CuNiSn₈ in C222 was studied in DFT-r2SCAN, where its V/N equals 23.4 Å³ per atom.

Within DFT-PBEsol, LaCuPb in P6₃mc (ε_biax = +1.5% in the (101̄0) plane) is found to have a V/N of 24.9 Å³ per atom.

Within DFT-PBEsol, Cr3GaTiSe8 in R3m (spins parallel) is found to have a V/N of 20.8 Å³ per atom.

Ti₂Nb₃Co₅ in P4/mmm was studied in DFT-HSE06, where its V/N equals 13.2 Å³ per atom.

Sc₂NiCu₂ in I4/mmm was studied in DFT-PBEsol, where its V/N equals 14.8 Å³ per atom.

Within r²SCAN+D3(BJ)-ATM, C₁₀H₆Cl₂N₂S₂ in P1̄ is found to have a V/N of 12.5 Å³ per atom. As measured, C10H6Cl2N2S2 (P-1) has a volume of 12.72 Å³/atom (153 K, diffraction).

Within DFT-PBEsol, D019 WCo3 in P63/mmc (-2.4% biaxial strain in the (0001) plane) is found to have a V/N of 10.8 Å³ per atom. In experiments on unstrained WCo3 (P63/mmc), the volume is 11.69 Å³/atom (diffraction).

Na₂Mn₃Cl₈ in R3̄m (FM configuration) was studied in optPBE-vdW, where its V/N equals 24.1 Å³ per atom. Measurements on Na2Mn3Cl8 (R-3m) find a volume of 24.19 Å³/atom (diffraction).

Ti₃MoSi₄ in Pm was studied in DFT-PBEsol, where its V/N equals 14.3 Å³ per atom.

Ba2SrRuS6 in I4/m was studied in DFT-r2SCAN, where its V/N equals 24.9 Å³ per atom.

Ta₂Sn₂S₇Se in P3m1 (at p = 2 GPa) was studied in HSE06+D3(BJ), where its V/N equals 19.4 Å³ per atom.

TaPt₇ in C2/m was studied in DFT-PBEsol, where its V/N equals 15.2 Å³ per atom.

C₃H₅ClN₂O in P2₁/c was studied in HSE06+D3, where its V/N equals 10.6 Å³ per atom. In experiments on it, the volume is 10.48 Å³/atom (173 K, diffraction).

CrMn₂I₆ in C2/m was studied in rev-vdW-DF2, where its V/N equals 32.7 Å³ per atom.

Within r²SCAN+D3(BJ), C₆H₁₅Cl₃CuN₂O in Pna2₁ is found to have a V/N of 9.5 Å³ per atom. When it is measured, the volume is 9.76 Å³/atom (93 K, diffraction).

EuMg2La in Fm-3m was studied in DFT-r2SCAN, where its V/N equals 31.8 Å³ per atom.

Within DFT-PBEsol, RuCoNiSi₆ in Imm2 (at p = 9 GPa) is found to have a V/N of 12.8 Å³ per atom.

TaNbCo₃Ni₃ in Amm2 was studied in DFT-r2SCAN, where its V/N equals 12.0 Å³ per atom.

Within r²SCAN50, CaTe in Pm-3m is found to have a V/N of 29.9 Å³ per atom. Experimentally, CaTe (Fm-3m) has a volume of 31.93 Å³/atom (diffraction).

Within SevenNet-l3i5 (machine-learned potential), Ni5AuIn2 in I4/mmm is found to have a V/N of 14.1 Å³ per atom.

Within DFT-PBEsol, Ta5Pd2 in I4/mmm (+1.2% uniaxial strain along [100]) is found to have a V/N of 16.8 Å³ per atom.

Sc4PdCu2Ga in R-3m (+1% biaxial strain in the (11-20) plane) was studied in DFT-r2SCAN, where its V/N equals 17.9 Å³ per atom.

Within PET-OMat-S (machine-learned potential), In₅GaAs₂Sb₄ in Cm (ε_biax = +1% in the (010) plane) is found to have a V/N of 33.5 Å³ per atom.

Within PET-MAD-S 1.6+D3(BJ) (machine-learned potential), Na4ZnP2 in R-3m is found to have a V/N of 23.9 Å³ per atom.